Computed values

At the DFT (PBE) level, monoclinic GaN8ScY6 (C2/m) (uniaxially strained by +3% along [010], zero transverse strain) shows a theoretical VBM–CBM gap of 0.34 eV.
At the HSE06@PBE level, SrAl4O7 (C2/c) (-3.6% uniaxial strain along [100], other dimensions held) shows a theoretical VBM–CBM gap of 5.75 eV. In experiments on SrAl4O7 (C2/c), the optical gap is 5.11 eV (powder, doped with 15% Dy3+, combustion synthesis, UV absorption).
At the GW (G0W0 from PBE) level, SiS2-type BeBr2 (-3.6% [001] uniaxial strain) shows a theoretical VBM–CBM gap of 7.69 eV.
At the PBE0 level, orthorhombic AsGaInP (Pmm2) shows a theoretical VBM–CBM gap of 1.54 eV.
According to GW (G0W0 from PBE), orthorhombic GaN4Sc3 (Cmmm) has a theoretical VBM–CBM gap of 1.46 eV.
According to DFT (PBEsol), monoclinic AgF5Li4 (C2/m) (ε_biax = +1.5% in the (001) plane, all other strains zero) has a theoretical VBM–CBM gap of 2.67 eV.
According to DFT (LDA), monoclinic GeNi3Pd3Si2 (Pm) (-1.5% [100] uniaxial strain) has a theoretical VBM–CBM gap of 0.00 eV.
According to B3LYP, monoclinic AlInN6Sc2Y2 (P2/m) has a theoretical VBM–CBM gap of 2.30 eV.
At the HSE06@PBE level, tetragonal perovskite HfO3Sr shows a theoretical VBM–CBM gap of 5.89 eV. Experimentally, HfO3Sr (cubic perovskite, Pm-3m) has a band gap of 6.1 eV.
At the DFT (PBEsol) level, Co5Ge2Si3 (P4/mmm) (+2.25% biaxial strain in the (001) plane) shows a theoretical VBM–CBM gap of 0.00 eV.
According to hybrid DFT (HSE06), cubic perovskite BaO3Zr (under 4.5 GPa) has a theoretical VBM–CBM gap of 4.74 eV. When BaO3Zr (cubic perovskite, Pm-3m) at ambient pressure is measured, the band gap is 4.74 eV (UV-visible transmittance).
At the DFT (PBE) level, tetragonal Co2PdPtSi2 (P-4m2) (uniaxially strained by +4.5% along [001], zero transverse strain) shows a theoretical VBM–CBM gap of 0.00 eV.
At the HSE06@PBE level, trigonal Ga8Se7Te (P3m1) shows a theoretical VBM–CBM gap of 1.22 eV.
According to hybrid DFT (HSE06), GaAlN2 (P3m1) has a theoretical VBM–CBM gap of 4.23 eV.
According to DFT (PBEsol), tetragonal AlO6Sn2Ta (P4/mmm) (with the lattice vectors of Sn2GaTaO6) has a theoretical VBM–CBM gap of 1.34 eV.
At the hybrid DFT (HSE06) level, hexagonal Cl3CsMg (P63/mmc) (-1.5% equibiaxial strain in (0001)) shows a theoretical VBM–CBM gap of 6.57 eV. As measured, unstrained Cl3CsMg (P63/mmc) has a band gap of 8.5 eV.
According to DFT (PBE), orthorhombic BaO6SrZr2 (Amm2) (starting from the monoclinic Cm structure) has a theoretical VBM–CBM gap of 3.22 eV.
At the RPBE level, rhombohedral C5Nb2Ta3 (R-3m) (-1% [11-20] uniaxial strain) shows a theoretical VBM–CBM gap of 0.00 eV.
At the DFT (r2SCAN) level, orthorhombic MgO2Zn (Pmc21) (+0.8% [100] uniaxial strain) shows a theoretical VBM–CBM gap of 2.66 eV. Measurements on Mg0.5Zn0.5O (alloy) find a band gap of 4.5 eV (film, metastable solid solution).
At the PBE+D3 level, rhombohedral As2Ga2In3Sb3 (R3m) shows a theoretical VBM–CBM gap of 0.00 eV.
According to hybrid DFT (HSE06), rhombohedral CSn (R3m) has a theoretical VBM–CBM gap of 1.49 eV.
At the HSE06+D3(BJ) level, monoclinic AlAs3In3P (Pm) (under 3 GPa) shows a theoretical VBM–CBM gap of 1.28 eV.
At the PBE0 level, cubic KO3Ta shows a theoretical VBM–CBM gap of 4.26 eV. When it is measured, the band gap is 3.5 eV (n-type).
At the DFT (PBEsol) level, tetragonal Ce2CuS4 (I4/mmm) shows a theoretical VBM–CBM gap of 0.00 eV.
According to PBEsol+D3(BJ), trigonal Al3AsP2 (P3m1) has a theoretical VBM–CBM gap of 1.17 eV.
According to HSE06@PBE, hexagonal Ga6N5P (P-6m2) has a theoretical VBM–CBM gap of 0.98 eV.
At the WC level, orthorhombic O6SnSrTi2 (Amm2) shows a theoretical VBM–CBM gap of 1.72 eV.
At the HSEsol level, tetragonal BaO3Ti (P4mm) shows a theoretical VBM–CBM gap of 3.23 eV. In the lab, BaO3Ti (P4mm) shows a band gap of 3.2 eV.
At the PW91 level, tetragonal O2Ti (P42/nmc) (with the lattice vectors of ZrO2) shows a theoretical VBM–CBM gap of 1.70 eV. Experiment gives unstrained O2Ti (phase not stated) a band gap of 3.2 eV.
According to HSE06@PBE, HfSnS4 (P-3m1) has a theoretical VBM–CBM gap of 1.77 eV.
At the DFT (r2SCAN) level, tetragonal H4HfZr (P4/mmm) shows a theoretical VBM–CBM gap of 0.00 eV.
At the HSE06@PBE level, cubic Na2Te4Zn3 (P-43m) (ε_biax = +1% in the (111) plane, all other strains zero) shows a theoretical VBM–CBM gap of 1.79 eV.